* Al5Ir4 (P-1): MACE-MPA-0 (machine-learned potential) atomic volume 14.2 A^3/atom
* InB4N2As3 (R3m): rev-vdW-DF2 atomic volume 12.7 A^3/atom
* Pt5Pd3Cr2 (Pm), antiferromagnetic order between adjacent (001) planes: r2SCAN atomic volume 14.9 A^3/atom
* CuNa2SbS4 (Amm2), (001)-plane biaxial strain: +3%: MACE-MPA-0 (machine-learned potential) (remark: doubtful: it relaxed to a cell whose proportions differ from the given one's by over 8%) atomic volume 25.5 A^3/atom
* SnFeBe4 (F-43m): B1WC atomic volume 9.7 A^3/atom
* Cs2KRuC6N6 (Fm-3m): PBEsol atomic volume 25.5 A^3/atom
* Pd2Fr2Br3Cl3 (R-3m): PET-MAD-S 1.6 (machine-learned potential) atomic volume 27.4 A^3/atom
* Ni5Cu7 (P3m1), +2.4% biaxial strain in the (0001) plane: PET-OMat-S (machine-learned potential) atomic volume 11.7 A^3/atom
* Al7Ta6 (R-3m): PET-OMat-S (machine-learned potential) atomic volume 16.3 A^3/atom
* SnTiCa2PN3 (Pm): r2SCAN atomic volume 14.9 A^3/atom
* Be3Cd5S7Te (Cm), -1% uniaxial strain parallel to [010]: HSE06 atomic volume 21.6 A^3/atom
* cubic perovskite NbBaO3 (Pm-3m), (110)-plane biaxial strain: +1%: r2SCAN atomic volume 13.9 A^3/atom [measured: unstrained NbBaO3 (Pm-3m): volume = 13.18 Å³/atom (diffraction)]